DFT-r2SCAN predicts that Na₂HfBr₂I₄ [C2/m] has a volume per atom of 38.6 A^3/atom. DFT-r2SCAN gives zinc(II) oxide [P3m1] (-1.2% biaxial strain in the (0001) plane) a lowest Γ-point phonon frequency excluding acoustic modes (imaginary reported as negative) of 54.67 cm^-1. DD-RSH-CAM gives ZnInAsSe [R3m] a computed band gap of 1.12 eV. r²SCANh gives YNaSe₂ [P-3m1] a computed band gap of 2.79 eV. HSE12 predicts that ScHBrI [R3m] has a computed band gap of 3.36 eV. DFT-HSE06 predicts that La₆Al₂NO [Fm-3m] has a computed band gap of 0.00 eV. DFT-PBEsol gives CuInGeS4 [I-4] (+3% biaxial strain in the (100) plane) a ΔE vs. the undeformed cell of 7.457 meV per atom and an average of the two in-plane principal stresses (tension taken as positive) of 1.771 GPa. DFT-r2SCAN predicts that RuRh3 [P63/mmc] has a phonon-induced electrical resistivity parallel to the basal plane at 300 K of 15.93 uOhm cm, a phonon resistivity ρph parallel to c at T = 300 K of 10.67 uOhm cm, an electron-phonon coupling parameter of 0.558 and an electron mean free path λ (300 K) of 3.937 nm. r²SCAN+SOC predicts that Ta₂Al₃Pb [Fmmm] has a mean density of states in a window of roughly ±0.2 eV centred on EF of 0.300 states/eV per atom. DFT-PBEsol gives RuAl₂ [Cmcm] a polycrystalline transverse sound velocity of 3.916 km/s and a θD^el of 541.9 K. Experimentally, RuAl2 (orthorhombic TiSi2 type, Fddd) has a Debye temperature of 520 K (ceramic, from elastic constants, ultrasonic pulse echo). DFT-HSE06 gives LiCaRuGa₃ [R3m] (+1.5% biaxial strain in the (0001) plane) a computed band gap of 0.00 eV. MACE-MPA-0 (machine-learned potential) gives Zr₃PdZn₂ [P4/mmm] a lowest Γ-point phonon frequency excluding acoustic modes (imaginary reported as negative) of 76.03 cm^-1. vdW-DF3-opt1 gives Sc₂RuIr [Fm-3m] a volume per atom of 16.1 A^3/atom. DFT-PBEsol gives Mg₃ZnO₄ [Pm-3m] a volume per atom of 9.4 A^3/atom. MACE-MPA-0 (machine-learned potential) predicts that Ti₄Ta₄SiGe₃ [Amm2] (-2.4% biaxial strain in the (100) plane) has a lowest Γ-point phonon frequency excluding acoustic modes (imaginary reported as negative) of -47.82 cm^-1. r²SCAN0 gives LuBrI₂ [P2₁/m] (+0.75% biaxial strain in the (010) plane) a computed band gap of 4.42 eV. PBEsol+DMFT gives Cu₃CdZn₂O₆ [P3m1] a largest local d moment surviving at long times in the paramagnet of 0.947 μ_B and a max. instantaneous d moment of 0.977 μ_B. PET-OMAD-S (machine-learned potential) predicts that Ca₆ZrSe₈ [Fm-3m] has a compression modulus of 44 GPa. AM05 gives BaSr₃Pd₄Ag₂ [C2] an E_f of -0.50 eV atom⁻¹. optPBE-vdW predicts that scandium sesquiselenide [R-3m] (remark: without LO-TO splitting) has a highest-frequency Γ mode without LO–TO splitting of 283 cm^-1. MACE-MPA-0 (machine-learned potential) gives Tl₆AsPO₈ [P3] a compression modulus of 8 GPa. DFT-HSE06 predicts that HgSiS [Pmn2₁] (remark: doubtful: it relaxed to a cell whose proportions differ from the given one's by over 8%; without LO-TO splitting) has a highest-frequency Γ mode without LO–TO splitting of 404 cm^-1. LDA+U gives CrCdGaF₆ [P312] (remark: doubtful: it relaxed to a cell whose proportions differ from the given one's by over 8%) a me* of 1.54 m0. DFT-r2SCAN predicts that Ca₈ZnAg₃ [P422] has a density of 3.163 g/cc, a nearest-neighbor distance averaged over all atoms of 3.213 Å, a lattice parameter along the a axis of 7.478 Å, a c of 6.661 Å, an average nearest-neighbor distance around Ag (CN = 10) of 3.246 Å and an average nearest-neighbor distance around Zn (CN = 10) of 3.233 Å.